Calculated properties

| crystal | symmetry | system | method | remark | top zone-centre optical mode [cm^-1] | experiment |
|---|---|---|---|---|---|---|
| CuTaSi2 | P4/nmm | - | HSE06 | without LO-TO splitting | 386 | - |
| Ga2FeMn | Fm-3m | - | PET-OMat-S (machine-learned potential) | without LO-TO splitting | 242 | - |
| MgSrS2O8 | R-3 | (0001) in-plane biaxial strain of +3%, no out-of-plane cell relaxation | r2SCAN | without LO-TO splitting | 1164 | - |
| rhombohedral tungsten disulphide | - | [11-20], [0001] shear strain component = +6.75% | rVV10 | without LO-TO splitting | 412 | unstrained WS2 (P63/mmc): highest zone-centre phonon = 438.3 cm⁻¹ (powder, 300 K, infrared reflectance) |
| SnSiC | P-3m1 | - | HSE12s | without LO-TO splitting | 899 | - |
| CaNbNO2 | P4mm | - | PET-OMAD-S (machine-learned potential) | without LO-TO splitting | 836 | - |
| ordered LiBa0.5Ca0.5As | P-3m1 | - | LDA | without LO-TO splitting | 405 | - |
| VSrF6 | R-3m | - | HSE06 | without LO-TO splitting | 644 | - |
| Sb3Se2 | R-3m | biaxial ε∥ = -3.6%, (0001) plane | LDA | without LO-TO splitting | 190 | - |
| K4Na2PSb | P-6m2 | - | PBEsol | without LO-TO splitting | 177 | - |
| Pt2TiSe6 | P-3m1 | pressure: 2 GPa | rVV10 | without LO-TO splitting | 273 | - |
| InKO2 | P63/mmc | (11-20) in-plane biaxial strain of +2%, no out-of-plane cell relaxation | N12 | without LO-TO splitting | 485 | - |